First-principles data

1. AgAlO2 (P63/mmc), Nb substituting for Ag, 1 in 8: HSE06+SOC (remark: doubtful: the moment doesn't fit the electron count, so bands are partly filled on this k-mesh) computed largest energy gap near the Fermi level 0.453 eV, computed energy gap between occupied and unoccupied states 0.000 eV, M_tot per cell 1.001 Bohr magnetons, maximum local spin moment 0.577 Bohr magnetons, largest magnitude of the atomic orbital moment μL 0.483 Bohr magnetons [measured: undoped AgAlO2 (Pna21): band gap = 2.95 eV (powder)]
2. Pt2YCa(110) surface (Fm-3m), 9.7 Å film: r2SCAN+SOC (remark: doubtful) DOS near EF (about ±0.2 eV) 0.459 states/eV per atom
3. In4ZrHf3N8 (I4mm): vdW-DF2 (remark: doubtful: it includes the strain energy of another functional's geometry) HfInN2–ZrInN2 mixing energy (P4/nmm endmembers as reference) -0.837 meV/atom
4. bismuth selenide bromide, neutral antisite Bi on the Br sublattice in a sheet, 36-atom cell, from the pure elements: DFT (r2SCAN) defect formation energy 2.92 eV
5. Zn2PdCo(110) surface (P4/mmm), 8.2 Å film: DFT (r2SCAN) DOS near EF (about ±0.2 eV) 0.532 states/eV per atom, DOS spin polarization near EF -21.66 %, maximum local spin moment 1.969 Bohr magnetons
6. TiSn3S6Te2 (P3m1), neutral S vacancy (site 5 of 6), 36-atom cell: r2SCAN+D3(BJ) DOS near EF (about ±0.4 eV) 0.262 states/eV per atom
7. BiNa2Fr, thin (010)-oriented layer, about 8 Å thick (on the ordered crystal's own axes): DFT-PBEsol VBM depth below vacuum 2.79 eV
8. MgIn6Sn2 (P-3m1), (0001) surface, 9.9 Å film: DFT-PBEsol (remark: doubtful) γ_surf 0.53 J/m2